Calculated properties

According to PBE, zinc-blende gallium(III) nitride has a G_VRH of 103.3 GPa, a modulus of elasticity (Hill average) of 257.8 GPa, a second-order elastic constant C11 of 252.6 GPa, a second-order elastic constant C12 of 129.8 GPa and a second-order elastic constant C44 of 146.3 GPa. Measurements on it find a C11 of 285 GPa (4.7 K, picosecond acoustics). Measurements on GaN (F-43m) find a Young's modulus of 293 GPa (film, Berkovich nanoindentation), a C12 of 149 GPa (film, 515 nm, 295 K, surface Brillouin scattering) and a C44 of 157.7 GPa (film, 515 nm, 295 K, surface Brillouin scattering). Measurements on GaN (P63mc) find a shear modulus of 123 GPa (isotropic average of measured elastic constants).
At the MACE-MPA-0 (machine-learned potential) level, Ga3Al3N5P [Cm, no. 8] shows a G_VRH of 77.87 GPa and a modulus of elasticity (Hill average) of 196.0 GPa.
According to PBEsol, HfSnTi2O8 [P2, no. 3] has a G_VRH of 49.00 GPa, a modulus of elasticity (Hill average) of 135.1 GPa, a Poisson's ratio (Voigt–Reuss–Hill average) of 0.378, a longitudinal sound velocity vl (polycrystalline) of 6.614 km/s and a polycrystalline transverse sound velocity of 2.929 km/s.
According to PET-OMAD-S (machine-learned potential), anti-Ruddlesden–Popper Ca4As2O [I4/mmm, no. 139] has a G_VRH of 42.78 GPa, a modulus of elasticity (Hill average) of 103.3 GPa, a second-order elastic constant C11 of 127.7 GPa, a second-order elastic constant C12 of 25.64 GPa, a second-order elastic constant C13 of 28.39 GPa and a second-order elastic constant C33 of 111.0 GPa.
At the CHGNet 0.3.0 (machine-learned potential) level, Al2BAs3 [P3m1, no. 156] (lattice fixed to that of Ga2BAs3) shows a G_VRH of 9.62 GPa, a modulus of elasticity (Hill average) of 27.56 GPa, a second-order elastic constant C11 of 74.51 GPa, a second-order elastic constant C12 of 62.71 GPa, a second-order elastic constant C13 of 57.61 GPa and a second-order elastic constant C33 of 111.0 GPa.
According to PBE+D3, Na6CdBr8 [Fm-3m] has a G_VRH of 10.50 GPa, a modulus of elasticity (Hill average) of 26.44 GPa, a second-order elastic constant C11 of 38.51 GPa, a second-order elastic constant C12 of 8.10 GPa and a second-order elastic constant C44 of 8.17 GPa.
According to PET-OMat-S (machine-learned potential), B2 MnZn [Pm-3m, no. 221] has a G_VRH of 30.45 GPa, a modulus of elasticity (Hill average) of 81.63 GPa and a Poisson's ratio (Voigt–Reuss–Hill average) of 0.341.
According to MACE-MPA-0 (machine-learned potential), InGaAlSb3 [P3m1] has a G_VRH of 21.80 GPa, a modulus of elasticity (Hill average) of 56.40 GPa, a second-order elastic constant C11 of 79.88 GPa, a second-order elastic constant C12 of 30.16 GPa, a second-order elastic constant C13 of 25.69 GPa and a second-order elastic constant C33 of 87.63 GPa.
According to SevenNet-l3i5 (machine-learned potential), Ru4Rh2CoCuAl8 [Cmmm, no. 65] has a G_VRH of 60.67 GPa and a modulus of elasticity (Hill average) of 164.4 GPa.
According to PBE, TaNb2P3 [Cm, no. 8] (remark: doubtful) has a G_VRH of 109.7 GPa, a modulus of elasticity (Hill average) of 276.9 GPa, a Poisson's ratio (Voigt–Reuss–Hill average) of 0.262, a longitudinal sound velocity vl (polycrystalline) of 6.534 km/s, a polycrystalline transverse sound velocity of 3.711 km/s and a Debye temperature from elastic constants of 487.8 K.
According to PBE+D3(BJ), Hf2ZrSe6 [P-3m1] has a G_VRH of 26.66 GPa, a modulus of elasticity (Hill average) of 64.09 GPa, a second-order elastic constant C11 of 116.1 GPa, a second-order elastic constant C12 of 22.31 GPa and a second-order elastic constant C13 of 8.81 GPa.
According to PBE, 2H-Si0.5Ge0.5 has a G_VRH of 55.04 GPa, a modulus of elasticity (Hill average) of 132.6 GPa and a relative total energy (Imm2 phase taken as zero) of 24.34 meV per atom.
At the AM05 level, cubic Laves phase NaPt2 shows a G_VRH of 77.93 GPa, a modulus of elasticity (Hill average) of 197.2 GPa, a second-order elastic constant C11 of 219.2 GPa, a second-order elastic constant C12 of 100.6 GPa, a second-order elastic constant C44 of 93.57 GPa and a Poisson's ratio (Voigt–Reuss–Hill average) of 0.266.
According to MACE-MPA-0 (machine-learned potential), HfTiNbN3 [Cmmm, no. 65] has a G_VRH of 114.4 GPa, a modulus of elasticity (Hill average) of 301.9 GPa, a maximum zone-centre phonon frequency ω_max of the modelled cell of 527.4 cm-1, an energy relative to the I4mm ordering of 8.828 meV per atom, a Poisson's ratio (Voigt–Reuss–Hill average) of 0.320 and a longitudinal sound velocity vl (polycrystalline) of 6.840 km/s.
At the PBE level, Al2AsBi [P3m1, no. 156] (remark: doubtful: the k-mesh, or the interpolation on it, may be too coarse) shows a G_VRH of 23.79 GPa, a modulus of elasticity (Hill average) of 61.49 GPa, a second-order elastic constant C11 of 81.08 GPa, a second-order elastic constant C12 of 41.76 GPa, a Poisson's ratio (Voigt–Reuss–Hill average) of 0.292 and a longitudinal sound velocity vl (polycrystalline) of 4.028 km/s.
According to PET-OMat-S (machine-learned potential), GeC7 [P-43m, no. 215] has a G_VRH of 287.0 GPa, a modulus of elasticity (Hill average) of 657.7 GPa, a second-order elastic constant C11 of 640.3 GPa, a second-order elastic constant C12 of 144.1 GPa, a second-order elastic constant C44 of 316.4 GPa and a Poisson's ratio (Voigt–Reuss–Hill average) of 0.146.
According to PBE, rock-salt cadmium(II) sulfide has a G_VRH of 34.02 GPa, a modulus of elasticity (Hill average) of 88.19 GPa, a second-order elastic constant C11 of 119.4 GPa, a second-order elastic constant C12 of 48.55 GPa and a second-order elastic constant C44 of 33.11 GPa. When CdS (hexagonal, P63mc) is measured, the shear modulus is 15 GPa (polycrystal, 293 K) and the Young's modulus is 42 GPa (293 K, polycrystal average from single-crystal data).
At the GFN1-xTB (tight binding) level, Al4NP3 [R3m, no. 160] shows a G_VRH of 34.45 GPa, a modulus of elasticity (Hill average) of 89.26 GPa, a second-order elastic constant C11 of 124.9 GPa, a second-order elastic constant C12 of 53.84 GPa, a second-order elastic constant C13 of 39.69 GPa and a second-order elastic constant C33 of 138.7 GPa.
According to PBE, BaSr2Ti3O9 [P-3m1, no. 164] has a G_VRH of 107.1 GPa, a modulus of elasticity (Hill average) of 265.0 GPa, a second-order elastic constant C11 of 315.0 GPa, a second-order elastic constant C12 of 96.90 GPa and a second-order elastic constant C13 of 92.28 GPa.
According to PBE, cubic barium plumbate has a G_VRH of 63.38 GPa, a modulus of elasticity (Hill average) of 154.3 GPa, a second-order elastic constant C11 of 194.5 GPa, a second-order elastic constant C12 of 39.15 GPa, a second-order elastic constant C44 of 55.30 GPa and a Poisson's ratio (Voigt–Reuss–Hill average) of 0.217.
At the PET-OMAD-S (machine-learned potential) level, platinum monosilicide (PtSi) [Pm-3m, no. 221] shows a G_VRH of 15.83 GPa, a modulus of elasticity (Hill average) of 46.20 GPa, a relative total energy (Pnma phase taken as zero) of 435.9 meV per atom, a Poisson's ratio (Voigt–Reuss–Hill average) of 0.460, a longitudinal sound velocity vl (polycrystalline) of 4.026 km/s and a polycrystalline transverse sound velocity of 1.102 km/s.
According to SevenNet-l3i5 (machine-learned potential), cubic SrVO3 [Pm-3m, no. 221] (P = 12 GPa) has a G_VRH of 54.55 GPa, a modulus of elasticity (Hill average) of 152.9 GPa, a second-order elastic constant C11 of 297.2 GPa, a second-order elastic constant C12 of 240.1 GPa, a second-order elastic constant C44 of 84.01 GPa and a Poisson's ratio (Voigt–Reuss–Hill average) of 0.402. As measured, SrVO3 (Pm-3m) at ambient pressure has a shear modulus of 90 GPa and a Young's modulus of 224 GPa.
At the Stillinger-Weber (force field) level, Cd3S2Se [P3m1, no. 156] (P = 3 GPa) shows a G_VRH of 39.83 GPa, a modulus of elasticity (Hill average) of 99.62 GPa, a second-order elastic constant C11 of 122.0 GPa, a second-order elastic constant C12 of 40.30 GPa, a second-order elastic constant C13 of 36.79 GPa and a second-order elastic constant C33 of 127.1 GPa.
According to r2SCAN, Y3AlO6 [R3, no. 146] has a G_VRH of 73.16 GPa, a modulus of elasticity (Hill average) of 189.7 GPa, a second-order elastic constant C11 of 303.0 GPa, a second-order elastic constant C12 of 149.0 GPa and a second-order elastic constant C13 of 95.10 GPa.
At the PET-OMat-S (machine-learned potential) level, Rb2WBr6 [Fm-3m, no. 225] shows a G_VRH of 4.32 GPa, a modulus of elasticity (Hill average) of 11.17 GPa, a second-order elastic constant C11 of 12.63 GPa, a second-order elastic constant C12 of 7.13 GPa, a second-order elastic constant C44 of 5.85 GPa and a Poisson's ratio (Voigt–Reuss–Hill average) of 0.292.
At the optB88-vdW level, ordered PbSe0.5Te0.5 [R-3m, no. 166] shows a G_VRH of 26.43 GPa, a modulus of elasticity (Hill average) of 66.55 GPa, a second-order elastic constant C11 of 79.98 GPa, a second-order elastic constant C12 of 22.86 GPa and a second-order elastic constant C13 of 35.83 GPa.
According to SevenNet-l3i5 (machine-learned potential), In2SnSiO7 [Cm, no. 8] has a G_VRH of 43.41 GPa, a modulus of elasticity (Hill average) of 114.6 GPa, a Poisson's ratio (Voigt–Reuss–Hill average) of 0.320, a longitudinal sound velocity vl (polycrystalline) of 5.553 km/s, a polycrystalline transverse sound velocity of 2.855 km/s and a Debye temperature from elastic constants of 396.4 K.
At the TPSS level, rock-salt potassium iodide shows a G_VRH of 5.28 GPa, a modulus of elasticity (Hill average) of 13.34 GPa, a second-order elastic constant C11 of 21.33 GPa, a second-order elastic constant C12 of 3.44 GPa and a second-order elastic constant C44 of 3.65 GPa. Measurements on it find a shear modulus of 5.91 GPa (rock salt, single crystal, 300 K, Hill average of single-crystal constants, ultrasonic pulse), a Young's modulus of 14 GPa, a C11 of 26.7 GPa (adiabatic), a C12 of 4.3 GPa (cubic, single crystal, 298 K) and a C44 of 3.64 GPa (cubic, single crystal, 300 K).
At the PBEsol level, rock-salt strontium monoselenide shows a G_VRH of 29.16 GPa, a modulus of elasticity (Hill average) of 72.01 GPa, a second-order elastic constant C11 of 106.5 GPa, a second-order elastic constant C12 of 14.66 GPa and a second-order elastic constant C44 of 21.32 GPa.
According to PET-OMat-S (machine-learned potential), Co3IrSi8 [C2/m, no. 12] has a G_VRH of 56.41 GPa and a modulus of elasticity (Hill average) of 151.7 GPa.
According to MACE-MPA-0 (machine-learned potential), CaFe2Se4 [Fd-3m] (remark: not the ground state) has a G_VRH of 13.76 GPa, a modulus of elasticity (Hill average) of 38.04 GPa, a second-order elastic constant C11 of 60.93 GPa, a second-order elastic constant C12 of 50.42 GPa and a second-order elastic constant C44 of 25.61 GPa.
According to EAM (force field), TiWAl2 [Cmmm] has a G_VRH of 24.56 GPa, a modulus of elasticity (Hill average) of 68.86 GPa, a Poisson's ratio (Voigt–Reuss–Hill average) of 0.402, a longitudinal sound velocity vl (polycrystalline) of 4.690 km/s, a polycrystalline transverse sound velocity of 1.898 km/s and a Debye temperature from elastic constants of 246.9 K.